DFT results

When AcZrTa<sub>5</sub>W<sub>3</sub> (space group P4/nmm) is calculated with r2SCAN, the average volume per atom is 19.9 Å^3/atom.
When LaCoNi (space group Imma) is calculated with r2SCAN, the average volume per atom is 16.5 Å^3/atom.
When ZrCuAs<sub>2</sub> (space group P4/nmm) is calculated with r2SCAN, the average volume per atom is 16.9 Å^3/atom.
When VNi<sub>2</sub>Pt<sub>7</sub> (space group Pm) is calculated with r2SCAN, the average volume per atom is 14.4 Å^3/atom.
We ran r2SCAN on TaAu<sub>2</sub> (space group P4/nmm) and found that its average volume per atom is 17.6 Å^3/atom.
We ran r2SCAN on Eu<sub>2</sub>H<sub>3</sub>I (space group P-3m1) and found that its average volume per atom is 18.5 Å^3/atom.
We ran PBE on Cs<sub>2</sub>Pt<sub>2</sub>Ge (space group Immm) and found that its average volume per atom is 47.9 Å^3/atom.
We ran r2SCAN on BaGa<sub>2</sub>H<sub>2</sub> (space group P-3m1) and found that its average volume per atom is 17.5 Å^3/atom. In experiments on it, the volume is 17.40 Å³/atom (diffraction).
When SrLuInO<sub>4</sub> (space group Pnma) is calculated with r2SCAN+rVV10, the average volume per atom is 13.4 Å^3/atom.
When Pt<sub>4</sub>PbP (space group P4/nmm) is calculated with r2SCAN, the average volume per atom is 17.4 Å^3/atom.
When NaHf<sub>4</sub>OsBi<sub>2</sub> (space group I4/mcm) is calculated with r2SCAN, the average volume per atom is 22.3 Å^3/atom.
When NaH (space group P6<sub>3</sub>/mmc) is calculated with r2SCAN, the average volume per atom is 13.9 Å^3/atom. When NaH (Fm-3m) is measured, the volume is 14.53 Å³/atom (diffraction).
We ran r2SCAN+U on Bi<sub>2</sub>Co<sub>2</sub>Ga<sub>2</sub>O<sub>9</sub> (space group Pbam) and found that its average volume per atom is 12.2 Å^3/atom.
We ran r2SCAN on ordered BaZr<sub>0.5</sub>Ti<sub>0.5</sub>O<sub>3</sub> (space group Fm-3m) and found that its average volume per atom is 13.7 Å^3/atom.
When SrCo<sub>2</sub>Al<sub>9</sub> (space group P6/mmm) is calculated with r2SCAN, the average volume per atom is 17.3 Å^3/atom.
When Sr<sub>3</sub>Pd<sub>2</sub>As<sub>2</sub> (space group Immm) is calculated with r2SCAN, the average volume per atom is 26.2 Å^3/atom.
When K<sub>2</sub>SiTe<sub>3</sub> (space group C2/m) is calculated with r2SCAN, the average volume per atom is 39.2 Å^3/atom.
We ran r2SCAN on La<sub>2</sub>MgSnO<sub>6</sub> (space group R-3) and found that its average volume per atom is 12.9 Å^3/atom.
When RbNaMoO4 (space group I-4) is calculated with r2SCAN, the average volume per atom is 20.0 Å^3/atom.
When Ag<sub>8</sub>Cr<sub>3</sub>O<sub>13</sub> (space group P-4) is calculated with r2SCAN+U, the average volume per atom is 14.9 Å^3/atom.
When CaYbNi4 (space group F-43m) is calculated with r2SCAN+rVV10, the average volume per atom is 14.6 Å^3/atom.
When SnGeS3 (space group P21/c) is calculated with r2SCAN+rVV10, the average volume per atom is 24.5 Å^3/atom. As measured, SnGeS3 (P21/c) has a volume of 24.47 Å³/atom (diffraction).
When Rb<sub>3</sub>GaO<sub>3</sub> (space group C2/m) is calculated with r2SCAN, the average volume per atom is 20.0 Å^3/atom.
We ran r2SCAN on K3CaH5 (space group P4/mbm) and found that its average volume per atom is 20.5 Å^3/atom.